First-principles data

- Cu2IrO4 in P2_1, no. 4: r2SCAN calculated density 8.82 g cm⁻³, energy above the convex hull of competing phases 68 meV per atom, cohesive energy of the solid 4.53 eV per atom, total density of states (TDOS) at E_F 0.21 per eV per atom
- tetragonal WO3 in P4/nmm, no. 129: HSE06 volume per atom 14 Å³/atom; vs measured: volume = 13.83 Å³/atom (diffraction)
- SiTeO5 in C2: r2SCAN+rVV10 volume per atom 13 Å³/atom
- Ba2Sr6Ti5Re3O24 in Cmm2, no. 35: r2SCAN+U calculated density 6.65 g cm⁻³, energy above the convex hull of competing phases 23 meV per atom, total density of states (TDOS) at E_F 0.05 per eV per atom
- (100)-oriented Rb3Ag4F12 surface in Im-3m, no. 229: r2SCAN surface energy per unit area 0.4 J/m^2
- GeSe3 in P2_1/c, no. 14: r2SCAN+rVV10 calculated density 4.66 g cm⁻³, energy above the convex hull of competing phases 25 meV per atom, cohesive energy of the solid 3.24 eV per atom; vs measured: GeSe3 (amorphous): density = 4.355 g/cm³ (293 K)
- Fe2Ni2Ir in P2/m, no. 10: r2SCAN E_form -0.1 eV per atom
- Zr2GeO6 in C2/c: r2SCAN+rVV10 volume per atom 11 Å³/atom
- RaAu2S2 in I41/amd, (103) surface: r2SCAN IP 4.7 eV
- zinc-blende MnO: r2SCAN+U bulk modulus B 119 GPa; vs measured: MnO (manganosite, Fm-3m): bulk modulus = 152.1 GPa (single crystal, 298 K, adiabatic)
- Sr4O3 in Cmmm: r2SCAN E_form -2.4 eV per atom
- VCu2Bi in P-3, no. 147: r2SCAN+rVV10 maximum on-site magnetic moment 1.44 μB, J_s 0.00 T, magnitude of the spin polarization at the Fermi level 0.00 %
- CaVC in C2/m, no. 12: r2SCAN maximum on-site magnetic moment 1.21 μB, J_s 0.00 T, magnitude of the spin polarization at the Fermi level 0.00 %
- Cd17Br32 in R-3, no. 148: r2SCAN+rVV10 magnetic moment per atom 0.0 Bohr magnetons per atom
- NiAl2ZrN4 in Pm: r2SCAN magnetic moment per atom 0.0 Bohr magnetons per atom
- Rb5ZnGeBr3 in P2_1/m, no. 11: r2SCAN E_form -1.2 eV per atom
- CuBe4O5 in P-4m2, no. 115: r2SCAN+U calculated E_g (direct) 1.46 eV
- LaHfSbO5 in P2_1/c, no. 14: r2SCAN+rVV10 calculated density 7.66 g cm⁻³, energy above the convex hull of competing phases 77 meV per atom, cohesive energy of the solid 6.56 eV per atom
- PrH3 in Pnnm, (011) surface: r2SCAN (remark: 4f levels left out) IP 5.1 eV
- LaCu2InO5 in Pnma, no. 62: r2SCAN magnetic moment per atom 0.0 Bohr magnetons per atom
- HfTaN3 in Pnma: r2SCAN calculated density 11.70 g cm⁻³, cohesive energy of the solid 7.24 eV per atom
- Ti5Si2O in Pbam: r2SCAN magnetic moment per atom 0.0 Bohr magnetons per atom
- Cr2Ga in P-3m1: r2SCAN+rVV10 volume per atom 13 Å³/atom
- layered LiMoO2 in R-3m, no. 166: HSE06 magnetic moment per atom 0.0 Bohr magnetons per atom
- Bi2NiO6 in P42/mnm, (110) surface: r2SCAN surface energy per unit area 0.8 J/m^2
- BaMn2P2 in I4/mmm, no. 139: r2SCAN magnetic moment per atom 0.0 Bohr magnetons per atom
- TiSn3Sb5 in C2/m: r2SCAN+rVV10 calculated density 7.07 g cm⁻³, energy above the convex hull of competing phases 61 meV per atom, cohesive energy of the solid 3.35 eV per atom, total density of states (TDOS) at E_F 0.37 per eV per atom
- Na2ZnSn in Cmcm, no. 63: r2SCAN volume per atom 26 Å³/atom
- Ca5VP4 in P21/m: r2SCAN calculated density 2.60 g cm⁻³, energy above the convex hull of competing phases 187 meV per atom, cohesive energy of the solid 3.95 eV per atom
- LiCo2O4 in C2/c, j: 0.3, double counting: following, bands: pbesol, kelvin: 600: PBEsol+DMFT at 600 K with J = 0.3 eV relative DMFT spectral weight of the magnetic ions at the poorer gap edge (taken as 0 for no gap or a gap set by a wide band) 43 %
- FeCuC in C2/m: r2SCAN (remark: the magnetic order is undecided) maximum on-site magnetic moment 2.83 μB, J_s 0.94 T, magnitude of the spin polarization at the Fermi level 37 %, E(lowest non-FM order) − E(FM) 0.0 meV per magnetic atom
- ZrPdB in Pnma, no. 62: r2SCAN calculated density 8.24 g cm⁻³, energy above the convex hull of competing phases 322 meV per atom, cohesive energy of the solid 5.94 eV per atom, total density of states (TDOS) at E_F 0.47 per eV per atom